Calculated properties

HSE06 gives CuCrTe2 (space group R-3m) (at 8 GPa) (remark: doubtful: it relaxed to a cell whose proportions differ from the given one's by over 8%) a calculated VBM–CBM gap of 0.0 eV. PBEsol gives CaB4O7 (space group Cmcm) (+2.4% biaxial strain in the (001) plane) a volume of 9 Å³/atom. vdW-DF3-opt1 gives In3AuP2Te2 (space group P-4m2, tetragonal) (remark: doubtful: it includes the strain energy of another functional's geometry) a ΔEf of -0.1 eV atom⁻¹. SevenNet-l3i5 (machine-learned potential) predicts that AlNi7 (space group I4/mmm, tetragonal) has a ΔEf of -0.2 eV atom⁻¹. mBEEF predicts that Sc3S (space group R-3c, rhombohedral) (remark: doubtful: it includes the strain energy of another functional's geometry) has a ΔEf of -0.9 eV atom⁻¹. r²SCAN predicts that GeNbF6 (space group Fm-3m, cubic) has a ΔEf of -2.7 eV atom⁻¹. PET-OMat-S (machine-learned potential) gives Mn4HfSc (space group P4/mmm, tetragonal) a ΔEf of 0.0 eV atom⁻¹. HSE06 predicts that Zn2Ba4PNAs2 (space group Pm, monoclinic) (biaxial ε∥ = -1%, (001) plane) has a calculated VBM–CBM gap of 1.1 eV. LDA predicts that CBrAs (space group R3m) has a CBM effective mass of 0.77 m₀. PET-OMat-S (machine-learned potential) gives K5NaP2 (space group P3m1, trigonal) a volume of 35 Å³/atom. r²SCAN predicts that MnCo4Pd4 (space group I4/mmm) (on the lattice of MnCo4Ni4) has a bulk modulus of 417 GPa. r²SCAN gives BaSrMg2In6 (space group C222) (-4.5% biaxial strain in the (001) plane) a volume of 27 Å³/atom. PBEsol gives Ni2Pd5Si2Ge2 (space group P3m1, trigonal) a ΔEf of -0.4 eV atom⁻¹. optB88-vdW gives TiZnCu2S4 (space group I-4, tetragonal) a hole effective mass mh* harmonically averaged over directions of 1.181 m₀, a modulus of rigidity (Hill average) of 19.57 GPa, a Young's modulus (Voigt–Reuss–Hill average) of 54.32 GPa, an elastic constant C11 of 98.61 GPa and an elastic constant C12 of 69.47 GPa. TASK predicts that Li2CaAg2Bi2 (space group R-3m) has a density of electronic states g(E) within roughly 0.2 eV on either side of the Fermi level of 0.114 states/eV per atom. r²SCAN gives Pd9Mn2Zr (space group P4/mmm, tetragonal) a calculated VBM–CBM gap of 0.0 eV. PET-OMAD-S (machine-learned potential) gives Hg4Pb3STe6 (space group R3m, rhombohedral) a volume of 38 Å³/atom. HSE06 gives GaCuPd2 (space group P4/mmm, tetragonal) (biaxial ε∥ = +1.6%, (001) plane) a density of electronic states g(E) within roughly 0.2 eV on either side of the Fermi level of 0.164 states/eV per atom, a mean Fermi velocity ⟨vF⟩ of 7.612 10⁵ m/s, an E_strain of 4.038 meV/atom and an average in-plane normal stress (+ tensile, − compressive) of 2.668 GPa. r2SCAN+D3(BJ) predicts that Sn4TeS7 (space group P3m1) (-1.5% biaxial strain in the (0001) plane) has a hole effective mass mh* harmonically averaged over directions of 0.498 m₀, an E_strain of 5.226 meV/atom and an average in-plane normal stress (+ tensile, − compressive) of -2.338 GPa. EAM (force field) predicts that PtPdTa6 (space group Pm-3, cubic) (uniaxial strain ε = +1.6% along [111]) has an E_strain of 1.349 meV/atom and a longitudinal stress in uniaxial tension (+) or compression (−) of 1.523 GPa. HSE12 predicts that C4H6N2S3 (space group P2_1/c, monoclinic) has a calculated minimum direct band gap of 4.103 eV. PET-OMat-S (machine-learned potential) gives Ga2Sn7O6 (space group C2/m, monoclinic) (remark: without LO-TO splitting) a top zone-centre optical mode of 421 cm-1. rVV10 predicts that Pb2Sc2S3Po2 (space group P-3m1) has a ΔEf of -1.0 eV atom⁻¹. r2SCAN+D3(BJ) gives C22H4F8O2 (space group P-1, triclinic) (at 4 GPa) a unit cell dimension a of 4.844 Å, a unit cell dimension b of 4.881 Å, a lattice constant c of 14.11 Å, a density of 2.309 g/cm³, a ⟨dNN⟩ of 1.274 Å and a min. H–1NN distance of 1.074 Å. When C22H4F8O2 (P-1) is measured, a = 4.894, b = 5.627, c = 14.684 Å (single crystal, 296 K, single-crystal X-ray diffraction, on the paper's own axes). r²SCAN predicts that SrN6 (space group P21/m) has a CBM effective mass of 1.47 m₀. PBEsol gives CrB-type ScSi a volume of 18 Å³/atom. PBEsol predicts that NiPdBa2Sb2 (space group P-6m2, hexagonal) (biaxial ε∥ = -1.2%, (0001) plane) has a lattice strain perpendicular to the (0001) planes of 0.963 %. PBEsol+DMFT gives Pt2Ni3Co5 (space group Amm2, orthorhombic) a maximum long-time d-shell magnetic moment in the paramagnetic phase of 1.167 μ_B, a max. d-shell μ_inst of 1.748 μ_B and a ratio of the quasiparticle effective mass to the band mass of 2.532. r²SCAN predicts that TiBiF6 (space group R-3, rhombohedral) (uniaxial strain ε = -0.75% along [0001]) has a volume of 16 Å³/atom. r²SCAN predicts that BiPt2PdTe (space group P2_1/m, monoclinic) has a density of 12.80 g/cm³, a ⟨dNN⟩ of 2.695 Å, a unit cell dimension a of 6.803 Å, a unit cell dimension b of 3.883 Å, a lattice constant c of 8.183 Å and a lattice angle β of the conventional cell of 91.27 °. AM05 predicts that Co5USi3 (space group P4/mmm, tetragonal) (biaxial ε∥ = +2.25%, (001) plane) has a density of electronic states g(E) within roughly 0.2 eV on either side of the Fermi level of 1.631 states/eV per atom, a spin polarization near EF of 27.81 % and a maximum local spin moment of 1.269 μ_B. BEEF-vdW predicts that Cu2SnIn (space group P-6m2, hexagonal) (remark: doubtful: it includes the strain energy of another functional's geometry) has a relative energy vs. the P-3m1 ordering with 50% heteroatomic pairs of -4.322 meV/atom.